Calculated properties

With v2-sregTM, we obtain for B19 MoRh ([100] axis strained uniaxially by +1.2%) a near-Fermi-level density of states (DOS, window half-width ≈ 0.2 eV) of 0.798 states/eV per atom and a Fermi-surface average of v_F of 5.115 10⁵ m/s.
Calculations on MnGa₄ (Im-3m) (+2% isotropic strain within the (110) plane) with r2SCAN (remark: not the ground state) yield a near-Fermi-level density of states (DOS, window half-width ≈ 0.2 eV) of 0.294 states/eV per atom, a spin polarization near the Fermi level of 72.09 %, a highest spin moment of any atom of 1.212 Bohr magnetons, an orbital part of the moment on the most strongly magnetic element of -0.005 Bohr magnetons, a total energy per atom referenced to zero strain of 8.496 meV per atom and an average in-plane stress (σ_xx + σ_yy)/2 (tensile > 0) of 3.859 GPa. Experiment gives unstrained MnGa4 (cubic PtHg4 type, Im-3m) an ordered moment of 0.8 μB (for Mn, 1.5 K, neutron powder diffraction).
With LDA, we obtain for dizirconium silicide (I4/mcm) ([110] axis strained uniaxially by -1.2%) a near-Fermi-level density of states (DOS, window half-width ≈ 0.2 eV) of 0.565 states/eV per atom.
With PBEsol, we obtain for ZrNbFe2Ir2Ga2 (P-4m2) a near-Fermi-level density of states (DOS, window half-width ≈ 0.2 eV) of 0.341 states/eV per atom, a spin polarization near the Fermi level of 63.27 % and a highest spin moment of any atom of 0.538 Bohr magnetons.
With HSEsol, we obtain for CaIrPb₂ (Cmcm) (+2% isotropic strain within the (001) plane) a near-Fermi-level density of states (DOS, window half-width ≈ 0.2 eV) of 0.403 states/eV per atom, a total energy per atom referenced to zero strain of 5.016 meV per atom and an average in-plane stress (σ_xx + σ_yy)/2 (tensile > 0) of 1.826 GPa.
Calculations on CuZnAs (P6₃mc) (-3% isotropic strain within the (11-20) plane) with vdW-DF-cx yield a near-Fermi-level density of states (DOS, window half-width ≈ 0.2 eV) of 0.084 states/eV per atom.
Calculations on Ga₂Al₂NSb₃ (Cm) with HSE06 yield a near-Fermi-level density of states (DOS, window half-width ≈ 0.2 eV) of 0.099 states/eV per atom.
Calculations on Sc₄AsS₄ (C2/m) ([100] axis strained uniaxially by +4.5%) with vdW-DF3-opt2 yield a near-Fermi-level density of states (DOS, window half-width ≈ 0.2 eV) of 0.291 states/eV per atom.
Calculations on LaIrPb₂ (Cmcm) with rev-vdW-DF2 yield a near-Fermi-level density of states (DOS, window half-width ≈ 0.2 eV) of 0.623 states/eV per atom.
Calculations on V₅MnSi₂ (P-4m2) ([001] axis strained uniaxially by +1.5%) with SCAN yield a near-Fermi-level density of states (DOS, window half-width ≈ 0.2 eV) of 0.625 states/eV per atom.
With HSE06, we obtain for BaCu2O3 (Cmmm) (-1% biaxial strain in the (001) plane) a near-Fermi-level density of states (DOS, window half-width ≈ 0.2 eV) of 0.180 states/eV per atom.
With mBEEF, we obtain for FePt₅ (C2/m) (remark: doubtful: the run may have ended in a false, metastable or unconverged electronic or spin state) a near-Fermi-level density of states (DOS, window half-width ≈ 0.2 eV) of 1.696 states/eV per atom.